Q: What does HSE06 give for the (10-10) Sc3CoIn3Ge2 surface (P-62m, No. 189) (6.1 Å film) (remark: doubtful: it includes the strain energy of another functional's geometry)?
A: The surface energy per unit area is 1.10 J m⁻².

Q: What does PET-MAD-S 1.6 (machine-learned potential) give for ScHfN (P3m1, No. 156) (remark: without LO-TO splitting)?
A: The ω_max(Γ) is 466 cm⁻¹.

Q: What does optB88-vdW give for a slab model of the (100) surface of Fe10Si (about 10 Å thick, with Ni for the outermost Fe)?
A: The electron work function is 4.25 eV.

Task: estimate the HSE06 result for a slab model of the (110) surface of ScPt2In (about 9 Å thick).
Answer: calculated electronic band gap 0.00 eV

Q: What does HSE12 give for the (100) Na3GaI4 surface (I4/mmm, No. 139) (16.0 Å film)?
A: The calculated electronic band gap is 3.28 eV.

Q: What does HSE06+D3(BJ) give for TiNbSe (P4/nmm, No. 129)?
A: The density of electronic states g(E) within roughly 0.2 eV on either side of the Fermi level is 0.434 states/eV per atom.

Q: What does OFR2 give for ordered K2.5Li0.5Sb (R-3m, No. 166) (remark: doubtful: it includes the strain energy of another functional's geometry)?
A: The formation enthalpy is -0.48 eV/atom.

Task: estimate the PBEsol+DMFT result for In2CrAlO6 (R3, No. 146).
Answer: largest screened d-shell local moment in the paramagnetic phase 2.927 μB and largest instantaneous d-shell moment m_inst 3.058 μB

Q: What does LDA give for Ba4CaMg3Ge4 (Pm, No. 6) (remark: doubtful: it includes the strain energy of another functional's geometry)?
A: The formation enthalpy is -0.63 eV/atom.

Q: What does MACE-MPA-0 (machine-learned potential) give for Ca3InO (P63/mmc, No. 194) (remark: without LO-TO splitting)?
A: The ω_max(Γ) is 423 cm⁻¹.

Task: estimate the HSE12s result for the (110) surface of CoFe (Pm-3m) (4.0 Å film).
Answer: magnetic moment per atom 2.51 μB per atom

Q: What does MACE-MPA-0 (machine-learned potential) give for bismuth oxyselenide (C2/c, No. 15)?
A: The formation enthalpy is -1.00 eV/atom.
In experiments on Bi2O2Se (I4/mmm), the formation enthalpy is -437.7 kJ/mol (298 K, temperature dependence of measured decomposition pressure).

Task: estimate the HSE06 result for Sc4ZrN5 (Immm).
Answer: calculated electronic band gap 0.00 eV

Task: estimate the LDA result for the La_Ti defect (15-fold site) in Ti5Sn3 (P63/mcm, No. 193) (1 in 20) (remark: doubtful: it includes the strain energy of another functional's geometry).
Answer: substitutional energy 0.53 eV

Q: What does PBEsol give for the (001) Y3AlSe2 surface (Immm, No. 71) (19.0 Å film)?
A: The electron work function is 2.87 eV.

Q: What does PBEsol give for the (11-20) surface of VB3 (R-3m) (7.3 Å film)?
A: The surface energy per unit area is 3.54 J m⁻².

Task: estimate the rVV10 result for Al3GaS4I4 (Cm).
Answer: formation enthalpy -1.05 eV/atom

Task: estimate the HSE12 result for the (001) HfCrAl4 surface (Pmma, No. 51) (19.7 Å film).
Answer: calculated electronic band gap 0.00 eV

Task: estimate the PET-OMAD-S (machine-learned potential) result for Y4Zn3Sn (R-3m, No. 166) (remark: without LO-TO splitting).
Answer: ω_max(Γ) 171 cm⁻¹

Task: estimate the PET-MAD-S 1.6 (machine-learned potential) result for Sr2PbF6 (Immm, No. 71).
Answer: formation enthalpy -3.72 eV/atom

Task: estimate the HSE06 result for Ag2Cu5Al5 (P3m1, No. 156).
Answer: density of electronic states g(E) within roughly 0.4 eV on either side of the Fermi level 0.264 states/eV per atom

Task: estimate the HSE06 result for SrIrIn2 (Cmcm).
Answer: calculated electronic band gap 0.00 eV

Q: What does HSE12s give for a (11-20) film of La2Zr3Zn2 (about 8 Å thick (on the ordered crystal's own axes)) (remark: doubtful: this k-mesh is coarse for a metal)?
A: The electron work function is 3.39 eV.

Q: What does rVV10 give for the neutral P_Zr defect (site 3 of 3) in Zr5P2Se4 (C2/m, No. 12) (33-atom cell)?
A: The density of electronic states g(E) within roughly 0.4 eV on either side of the Fermi level is 0.374 states/eV per atom.